## wurtzite zinc sulfide
r2SCAN results
V/N: 20 Å^3/atom
observed: volume 19.81 Å³/atom (diffraction)

## perovskite potassium nickel trifluoride
r2SCAN results
ρ: 3.99 g cm⁻³
decomposition energy (negative if stable): -24 meV/atom
E<sub>coh</sub> per atom: 4.27 eV per atom
observed: density 3.986 g/cm³ (cubic perovskite, 298 K, X-ray density)